Simulation summary

CuSbTe (Pbcn) was studied in HSE06, where its calculated energy gap equals 0.54 eV.

Within HSE06, monoclinic In3 La1 S6 (P21/m, no. 11) is found to have a calculated energy gap of 2.00 eV.

Ti4Ge3Si (P21/m) was studied in r²SCAN, where its calculated energy gap equals 0.00 eV.

BaLu2S4 (Pnma) was studied in HSE06, where its calculated energy gap equals 2.59 eV.

Within DD-RSH-CAM with spin-orbit coupling, orthorhombic Ba2 Cd1 S3 (Pnma, no. 62) is found to have a calculated energy gap of 3.74 eV.

Within r²SCAN+rVV10, cubic Br6 Cs2 Ge1 (Fm-3m, no. 225) is found to have a calculated energy gap of 1.06 eV.

Within HSE06, trigonal Ge1 O6 Sr1 Te1 (P312, no. 149) is found to have a calculated energy gap of 5.13 eV.

monoclinic Bi1 In1 S3 (P21/m, no. 11) was studied in HSE06, where its calculated energy gap equals 1.71 eV. In the lab, Bi1 In1 S3 (Pnma) shows a band gap of 1.3 eV (film, 500 nm, optical absorption).

Within r²SCAN, zincblende gallium nitride is found to have a calculated energy gap of 2.13 eV. In the lab, it shows a band gap of 3.23 eV (β, 300 K, direct).

tetragonal Al1 Ge1 Nd1 (I41md, no. 109) was studied in HSE06 (remark: 4f levels left out), where its calculated energy gap equals 0.00 eV.

ZnC2O4 (P21/c) was studied in HSE06, where its calculated energy gap equals 5.14 eV.

tetragonal Au1 Fe2 Ga1 Te4 (I-42m, no. 121) was studied in r²SCAN+rVV10, where its calculated energy gap equals 0.14 eV.

Within HSE06, tetragonal ordered ZnSe0.8S0.2 (I-4, no. 82) is found to have a calculated energy gap of 2.58 eV. Measurements on ZnSe0.8S0.2 (P63mc) find a band gap of 2.84 eV (nanostructure, UV-vis absorption edge).

CdGa2GeN4 (I-42m) was studied in HSE06, where its calculated energy gap equals 2.44 eV.

Within G0W0@HSE06 with spin-orbit coupling, orthorhombic lanthanum scandate (start: HSE06) is found to have a calculated energy gap of 7.12 eV. In experiments on it, the band gap is 6.0 eV (onset of optical conductivity).

fluorite-type strontium chloride (Fm-3m, no. 225) was studied in HSE06, where its calculated energy gap equals 6.59 eV. As measured, SrCl2 (Fm-3m) has a band gap of 7.5 eV (Cl K and L2).